{"formula": "ScGaSnO5", "sg": "P2/m", "xc": "LAK", "remark": "doubtful: it includes the strain energy of another functional's geometry", "formation energy [eV per atom]": -2.67}
{"formula": "Zn4GeSi3P8", "sg": "P-4", "xc": "r2SCAN meta-GGA", "remark": "doubtful: it includes the strain energy of another functional's geometry", "formation energy [eV per atom]": -0.37}
{"formula": "Ge2SiN4", "sg": "R3m", "xc": "DFT (PBE)", "formation energy [eV per atom]": -0.21}
{"formula": "hexagonal ReSSe", "sg": "P6₃mc, no. 186", "xc": "r2SCAN meta-GGA", "remark": "doubtful: it includes the strain energy of another functional's geometry", "formation energy [eV per atom]": -0.23}
{"formula": "rhombohedral ZrTaCSi", "sg": "R3m, no. 160", "xc": "SevenNet-l3i5 (machine-learned potential)", "formation energy [eV per atom]": -0.71}
{"formula": "rhombohedral ordered Cd₀.₅Hg₀.₅Se", "sg": "R3m, no. 160", "xc": "r2SCAN meta-GGA", "formation energy [eV per atom]": -0.51}
{"formula": "monoclinic ordered Zr₃Si₀.₅Ge₀.₅O₈", "sg": "C2, no. 5", "xc": "DFT (PBE)", "formation energy [eV per atom]": -3.13}
{"formula": "cubic InN", "sg": "F-43m, no. 216", "xc": "DFT (PBEsol)", "formation energy [eV per atom]": -0.02, "measured": "InN (P63mc): formation enthalpy = -4.8 kcal/mol (298 K)"}
{"formula": "orthorhombic Fe₅Ni₃", "sg": "Cmmm, no. 65", "xc": "DFT (PBE)", "formation energy [eV per atom]": 0.00}
{"formula": "monoclinic Cr₄TiVC₄", "sg": "C2/m, no. 12", "xc": "DFT-LDA", "remark": "doubtful: it includes the strain energy of another functional's geometry", "formation energy [eV per atom]": -0.28}
{"formula": "MnP-type PtGe", "sg": "Pnma", "xc": "LAK", "remark": "doubtful: it includes the strain energy of another functional's geometry", "formation energy [eV per atom]": -0.41, "measured": "formation enthalpy = -90.79 kJ/mol (direct synthesis calorimetry)"}
{"formula": "orthorhombic SbNbO₄", "sg": "Cmmm, no. 65", "xc": "r2SCAN meta-GGA", "formation energy [eV per atom]": -2.05}
{"formula": "tetragonal Cu₄TiS₄", "sg": "I-42m, no. 121", "xc": "MACE-MPA-0 (machine-learned potential)", "formation energy [eV per atom]": -0.61}
{"formula": "monoclinic Hf₃VB₄", "sg": "Pm, no. 6", "xc": "PET-OMat-S (machine-learned potential)", "formation energy [eV per atom]": -0.70}
{"formula": "hexagonal Au₂Cu", "sg": "P6₃/mmc, no. 194", "xc": "PET-OMAD-S (machine-learned potential)", "formation energy [eV per atom]": 0.01}
{"formula": "BiAl3O6", "sg": "R3", "xc": "DFT-LDA", "formation energy [eV per atom]": -2.70}